Calculations on B19 TiAu (Pmma) with SevenNet-l3i5 (machine-learned potential) yield a volume of 17.1 Å³ per atom. Measurements on TiAu (Pm-3m) find a volume of 17.23 Å³/atom (diffraction).
Calculations on Pd3Cu2Sb (Cmmm) with PBEsol yield a volume of 14.5 Å³ per atom.
Calculations on Sr2La2CoRh (C2/m) ((2,2) superlattice) with HSE06 yield a volume of 33.2 Å³ per atom.
With PET-OMAD-S (machine-learned potential), we obtain for Pb3NBi (P63/mmc) a volume of 25.4 Å³ per atom.
Calculations on antiperovskite Ca3SnO with HSE06 yield a volume of 22.6 Å³ per atom. Experiment gives it a volume of 22.59 Å³/atom (diffraction).
With PBEsol, we obtain for VWB2 (Imm2) a volume of 10.3 Å³ per atom.
With PBEsol, we obtain for LiCu3 (I4/mmm) a volume of 11.4 Å³ per atom.
With PBEsol, we obtain for RbKH2S2O6 (P-1) ((2,2) superlattice) a volume of 14.2 Å³ per atom.
Calculations on LaCoInGaBi (Pmmm) ((1,1) superlattice) with r²SCAN yield a volume of 24.1 Å³ per atom.
With HSE06, we obtain for AgInSeS (R-3m) ((2,2) superlattice) a volume of 21.4 Å³ per atom.
Calculations on LaTaO4 (P2/c) with PBEsol yield a volume of 13.6 Å³ per atom. In experiments on LaTaO4 (Cmc21), the volume is 13.61 Å³/atom (diffraction).
With r²SCAN, we obtain for LaBrClI (Pm) (1 + 1 superlattice) a volume of 32.4 Å³ per atom.
Calculations on B2 MoW (Pm-3m) ((1,1) superlattice) with OFR2 yield a volume of 15.6 Å³ per atom.
Calculations on Zn2Pt3 (R-3m) with PBEsol yield a volume of 14.5 Å³ per atom.
With PBEsol, we obtain for Ir2Sn2SeS (Pc) ((2,2) superlattice) a volume of 19.3 Å³ per atom.
With HSE06, we obtain for Ca3MgN (Pm-3m) a volume of 25.1 Å³ per atom.